{"formula": "cubic Rb2NaZnF6", "sg": "Fm-3m", "xc": "r²SCAN", "cell volume per atom [Å3/atom]": 14.9}
{"formula": "tetragonal Zr3MoRh2", "sg": "P4/mmm", "xc": "PBEsol", "cell volume per atom [Å3/atom]": 17.5}
{"formula": "LiScNiPb", "sg": "F-43m", "xc": "MACE-MPA-0+D3(BJ) (machine-learned potential)", "cell volume per atom [Å3/atom]": 15.6}
{"formula": "orthorhombic ordered In0.75Al0.25P0.75As0.25", "sg": "Amm2", "xc": "LDA", "cell volume per atom [Å3/atom]": 24.4}
{"formula": "tetragonal Zr2TaC2N", "sg": "I4/mmm", "xc": "PBEsol", "cell volume per atom [Å3/atom]": 11.9}
{"formula": "orthorhombic Na2GeBrCl3", "sg": "Amm2", "xc": "LDA", "cell volume per atom [Å3/atom]": 23.4}
{"formula": "trigonal Co2Pt", "sg": "P-3m1", "xc": "PBEsol", "cell volume per atom [Å3/atom]": 12.3}
{"formula": "monoclinic PtSeTe", "sg": "P2_1/m", "xc": "rVV10", "cell volume per atom [Å3/atom]": 24.2}
{"formula": "cubic Rb3AsSe4", "sg": "I-43m", "xc": "r²SCAN", "cell volume per atom [Å3/atom]": 35.5}
{"formula": "orthorhombic Ga4NP2As", "sg": "Pmm2", "xc": "HSE06", "cell volume per atom [Å3/atom]": 18.3}
{"formula": "monoclinic Gd2Si2O7", "sg": "C2/m", "case": "at 5 GPa", "xc": "PET-OMat-S (machine-learned potential)", "cell volume per atom [Å3/atom]": 13.3, "experiment": "Gd2Si2O7 (P-1) at ambient pressure: volume = 12.29 Å³/atom (diffraction)"}
{"formula": "CdHgS2", "sg": "P3m1", "xc": "SevenNet-0 (machine-learned potential)", "cell volume per atom [Å3/atom]": 26.7}
{"formula": "Rh8CuAu", "sg": "P4/m", "xc": "r²SCAN", "cell volume per atom [Å3/atom]": 13.9}
{"formula": "rhombohedral Ba2AuO2I", "sg": "R-3m", "xc": "PBEsol", "cell volume per atom [Å3/atom]": 27.8}
{"formula": "TiO2(B)", "sg": "C2/m", "xc": "PET-OMAD-S (machine-learned potential)", "cell volume per atom [Å3/atom]": 11.8, "experiment": "TiO2 (P42/mnm): volume = 10.41 Å³/atom (diffraction)"}
{"formula": "tetragonal PdCo8", "sg": "I4/mmm", "case": "+2% biaxial strain in the (001) plane", "xc": "PBEsol", "cell volume per atom [Å3/atom]": 11.1}
{"formula": "rhombohedral Ti2GaN", "sg": "R3m", "xc": "PET-OMAD-S (machine-learned potential)", "cell volume per atom [Å3/atom]": 12.7}
{"formula": "NbMo2Al9", "sg": "Fmmm", "xc": "r²SCAN", "cell volume per atom [Å3/atom]": 15.2}
{"formula": "tetragonal ordered Ga0.5Al0.5P", "sg": "I-42d", "case": "+3% biaxial strain in the (001) plane", "xc": "PBEsol", "cell volume per atom [Å3/atom]": 20.9}
{"formula": "SnPbSi2", "sg": "R3m", "xc": "PET-OMat-S (machine-learned potential)", "cell volume per atom [Å3/atom]": 29.1}
{"formula": "orthorhombic CoNiAgIr", "sg": "Pmm2", "case": "+1% uniaxial strain along [010]", "xc": "HSE06", "cell volume per atom [Å3/atom]": 14.4}
{"formula": "tetragonal V4NiZn", "sg": "P4/mmm", "xc": "r²SCAN", "cell volume per atom [Å3/atom]": 12.8}
{"formula": "delafossite CuInO2", "xc": "PET-MAD-S 1.6 (machine-learned potential)", "cell volume per atom [Å3/atom]": 13.6, "experiment": "volume = 13.60 Å³/atom (diffraction)"}
{"formula": "triclinic NiSe6IBr", "sg": "P1", "xc": "LDA", "cell volume per atom [Å3/atom]": 24.1}
{"formula": "open-framework Si (Si24)", "case": "+1% biaxial strain in the (010) plane", "xc": "GFN1-xTB (tight binding)", "cell volume per atom [Å3/atom]": 24.1, "experiment": "unstrained Si (Fd-3m): volume = 20.02 Å³/atom (300 K, diffraction)"}
{"formula": "TiBr3", "sg": "R-3", "xc": "BEEF-vdW", "cell volume per atom [Å3/atom]": 30.9, "experiment": "volume = 28.21 Å³/atom (diffraction)"}
{"formula": "MnSiO3", "sg": "R-3", "case": "-0.8% biaxial strain in the (0001) plane", "xc": "PBEsol", "cell volume per atom [Å3/atom]": 9.3, "experiment": "unstrained MnSiO3 (P-1): volume = 11.60 Å³/atom (diffraction)"}
{"formula": "tetragonal MgLaSn2", "sg": "P4/mmm", "xc": "SCAN", "cell volume per atom [Å3/atom]": 26.7}
{"formula": "Mg2Si2PSb3", "sg": "C2", "xc": "PBEsol+D3(BJ)", "cell volume per atom [Å3/atom]": 26.8}
{"formula": "tetragonal Sb2Al3N5", "sg": "I-4m2", "case": "at 3 GPa", "xc": "MACE-MPA-0 (machine-learned potential)", "cell volume per atom [Å3/atom]": 13.2}
{"formula": "Zr3VC2N2", "sg": "P-6m2", "xc": "LDA", "cell volume per atom [Å3/atom]": 11.0}
{"formula": "In2Ga2P3As", "sg": "P-4m2", "xc": "PBEsol", "cell volume per atom [Å3/atom]": 23.3}